compound; system; method; atomic volume [Å^3/atom]; measured
cubic perovskite cesium lead trifluoride; ε_biax = -2% in the (001) plane; r²SCAN; 21; unstrained CsPbF3 (Pm-3m): volume 22.12 Å³/atom (diffraction)